{"formula": "WMo3S8", "sg": "Pmm2", "case": "-0.75% biaxial strain in the (010) plane", "xc": "PET-MAD-S 1.6+D3(BJ) (machine-learned potential)", "volume [Å^3/atom]": 17.6}
{"formula": "Li2ScTa", "sg": "Pmm2", "case": "+0.75% strain applied along the [100] axis", "xc": "PET-MAD-S 1.6 (machine-learned potential)", "volume [Å^3/atom]": 18.9}
{"formula": "Mo2Se3Te", "sg": "P3m1", "case": "-0.8% biaxial strain in the (0001) plane", "xc": "PET-MAD-S 1.6+D3(BJ) (machine-learned potential)", "volume [Å^3/atom]": 21.6}
{"formula": "lithium hydride", "sg": "Fm-3m", "xc": "PET-OMat-S (machine-learned potential)", "volume [Å^3/atom]": 8.0, "experiment": "volume 8.16 Å³/atom (diffraction)"}
{"formula": "rutile (titanium(IV) oxide)", "case": "+1% strain applied along the [001] axis", "xc": "revPBE", "volume [Å^3/atom]": 10.8, "experiment": "unstrained TiO2 (P42/mnm): volume 10.39 Å³/atom (diffraction)"}
{"formula": "AgTiS2", "sg": "R3m", "xc": "DFT (r2SCAN)", "volume [Å^3/atom]": 17.6}
{"formula": "AlB5P6", "sg": "P-62m", "xc": "PBE+D3(BJ)", "volume [Å^3/atom]": 16.3}
{"formula": "Ag2InTaO5", "sg": "P4mm", "xc": "DFT-PBE", "volume [Å^3/atom]": 15.0}
{"formula": "MnSe", "sg": "I-4m2", "case": "+2% biaxial strain in the (110) plane", "xc": "MACE-MPA-0 (machine-learned potential)", "remark": "doubtful", "volume [Å^3/atom]": 27.1, "experiment": "unstrained MnSe (P63mc): volume 24.70 Å³/atom (diffraction)"}
{"formula": "CuIn2Sn2", "sg": "C2/c", "case": "-3% strain applied along the [010] axis", "xc": "MACE-MPA-0 (machine-learned potential)", "volume [Å^3/atom]": 23.9}
{"formula": "GeSi2C2Sn", "sg": "Imm2", "case": "at 3 GPa", "xc": "DFT (r2SCAN)", "volume [Å^3/atom]": 14.7}
{"formula": "PtPdSi2", "sg": "Pmn21", "case": "+2.4% strain applied along the [100] axis", "xc": "DFT-PBEsol", "volume [Å^3/atom]": 14.8}
{"formula": "monostrontium ruthenate", "sg": "I4/mcm", "case": "biaxially strained by -1% in the (001) plane", "xc": "MACE-MPA-0 (machine-learned potential)", "volume [Å^3/atom]": 12.4, "experiment": "unstrained SrRuO3 (Pnma): volume 12.08 Å³/atom (diffraction)"}
{"formula": "alpha-elemental tantalum", "case": "pressurized to 4 GPa", "xc": "DFT (r2SCAN)", "volume [Å^3/atom]": 17.8, "experiment": "Ta (Im-3m) at ambient pressure: volume 18.06 Å³/atom (diffraction)"}
{"formula": "ordered In0.5GaAl0.5O3", "sg": "Cm", "xc": "MACE-MPA-0+D3(BJ) (machine-learned potential)", "volume [Å^3/atom]": 11.2}
{"formula": "RbSrLaTeO6", "sg": "F-43m", "case": "pressurized to 6 GPa", "xc": "DFT-PBE", "volume [Å^3/atom]": 15.3}